Computed values

orthorhombic perovskite AgNbO$_3$ (No. 57) by r2SCAN+rVV10 => formation energy per atom -2.1 eV/atom
marcasite-type RuSb$_2$ by DFT-r2SCAN => mean atomic volume 22 Å3/atom; vs measured: volume 21.05 Å³/atom (diffraction)
GdPd (No. 63) by B3LYP => mean atomic volume 24 Å3/atom; vs measured: volume 22.41 Å³/atom (diffraction)
AsSe$_3$Tl$_3$ (No. 160) by HSEsol => mean atomic volume 28 Å3/atom; vs measured: volume 28.50 Å³/atom (diffraction)